{"compound": "ordered Sc₀.₅In₀.₂₅Al₀.₂₅N", "space_group": "C2/m", "system": "-0.8% uniaxial strain along [100]", "method": "BEEF-vdW", "cell volume per atom [Å³/atom]": 11.2}
{"compound": "Pb2Sn2CdTe5", "space_group": "P3m1", "method": "BLYP", "cell volume per atom [Å³/atom]": 38.4}
{"compound": "LiO₆Pb₂Sc", "space_group": "R3", "system": "+0.8% uniaxial strain along [11-20]", "method": "r²SCAN+rVV10", "cell volume per atom [Å³/atom]": 12.4}
{"compound": "2H-S₂W", "system": "+1% uniaxial strain along [11-20]", "lab value": "unstrained S2W (P63/mmc): volume = 17.68 Å³/atom (diffraction)", "method": "r²SCAN+D3(BJ)", "cell volume per atom [Å³/atom]": 18.1}
{"compound": "zinc-blende BeSe", "space_group": "F-43m", "method": "CHGNet 0.3.0 (machine-learned potential)", "cell volume per atom [Å³/atom]": 17.3}
{"compound": "PdNi2AgSn2", "space_group": "Cmmm", "method": "BEEF-vdW", "cell volume per atom [Å³/atom]": 18.9}
{"compound": "Si₂TiZr₂", "space_group": "P4/mbm", "method": "r²SCAN+rVV10", "cell volume per atom [Å³/atom]": 17.6}
{"compound": "3R-MoSSe", "system": "at 6 GPa", "method": "r²SCAN+D3(BJ)", "cell volume per atom [Å³/atom]": 17.4}
{"compound": "NaLiNi2O4", "space_group": "P-1", "method": "HSE06", "cell volume per atom [Å³/atom]": 9.1}
{"compound": "Ir₄ScSr", "space_group": "F4̄3m", "method": "r2SCAN", "cell volume per atom [Å³/atom]": 17.8}
{"compound": "cubic GaN", "system": "-1.5% uniaxial strain along [111]", "lab value": "unstrained GaN (P63mc): volume = 11.52 Å³/atom (diffraction)", "method": "MS-B86bl", "cell volume per atom [Å³/atom]": 11.4}
{"compound": "Ca₃HfSb₆Zr₂", "space_group": "Cm", "method": "r2SCAN", "cell volume per atom [Å³/atom]": 28.6}
{"compound": "In₂NSb", "space_group": "R3m", "method": "r2SCAN", "cell volume per atom [Å³/atom]": 22.4}
{"compound": "ScHf3Zr", "space_group": "Cm", "method": "PBEsol", "cell volume per atom [Å³/atom]": 21.8}
{"compound": "Sr4SSe3", "space_group": "P4/mmm", "method": "LDA", "cell volume per atom [Å³/atom]": 28.1}
{"compound": "ordered RbAuSe₀.₅Te₀.₂₅S₀.₂₅", "space_group": "Imm2", "method": "r2SCAN", "cell volume per atom [Å³/atom]": 33.7}
{"compound": "BeSSe₅Zn₅", "space_group": "Pm", "method": "PET-MAD-S 1.6+D3(BJ) (machine-learned potential)", "cell volume per atom [Å³/atom]": 20.9}
{"compound": "Al₃CuW₄", "space_group": "P3m1", "method": "PBEsol", "cell volume per atom [Å³/atom]": 15.1}
{"compound": "HfMoN₂", "space_group": "Pmma", "method": "r²SCAN+SOC", "cell volume per atom [Å³/atom]": 10.8}
{"compound": "SrAl2C2", "space_group": "P-3m1", "method": "PET-MAD-S 1.6 (machine-learned potential)", "cell volume per atom [Å³/atom]": 14.2}
{"compound": "ordered W₀.₅Mo₀.₅Si₀.₅Ge₁.₅", "space_group": "Cm", "system": "+0.5% uniaxial strain along [100]", "method": "MACE-MPA-0 (machine-learned potential)", "cell volume per atom [Å³/atom]": 15.0}
{"compound": "Li2RuIn", "space_group": "F-43m", "method": "rSCAN", "cell volume per atom [Å³/atom]": 15.4}
{"compound": "BaPt4Ga", "space_group": "F-43m", "method": "PBEsol", "cell volume per atom [Å³/atom]": 18.8}
{"compound": "RuSn₂", "space_group": "I4/mcm", "lab value": "volume = 19.37 Å³/atom (diffraction)", "method": "optB86b-vdW", "cell volume per atom [Å³/atom]": 19.6}
{"compound": "HgBe3Se3Te", "space_group": "P3m1", "method": "PBEsol", "cell volume per atom [Å³/atom]": 20.8}
{"compound": "ordered Mg₀.₅Hg₀.₅Te", "space_group": "R3m", "method": "PET-OMat-S (machine-learned potential)", "cell volume per atom [Å³/atom]": 35.7}
{"compound": "TeZr", "space_group": "P4/nmm", "lab value": "TeZr (P-6m2): volume = 23.68 Å³/atom (diffraction)", "method": "r²SCAN-L", "remark": "doubtful: it relaxed to a cell whose proportions differ from the given one's by over 8%", "cell volume per atom [Å³/atom]": 26.5}
{"compound": "Al₂C₃GaZr₆", "space_group": "C2/m", "system": "-2% biaxial strain in the (001) plane", "method": "r2SCAN", "cell volume per atom [Å³/atom]": 16.7}
{"compound": "HgCd4Se5", "space_group": "I-4", "method": "PBEsol", "cell volume per atom [Å³/atom]": 28.3}
{"compound": "rock-salt CaTe", "space_group": "Fm-3m", "lab value": "volume = 31.93 Å³/atom (diffraction)", "method": "SG4", "cell volume per atom [Å³/atom]": 31.2}
{"compound": "CaNi₂SrZn", "space_group": "Imm2", "method": "PET-OMat-S (machine-learned potential)", "cell volume per atom [Å³/atom]": 20.6}
{"compound": "Ge₃PbSi₃Sn", "space_group": "Pm", "method": "AM05", "cell volume per atom [Å³/atom]": 25.1}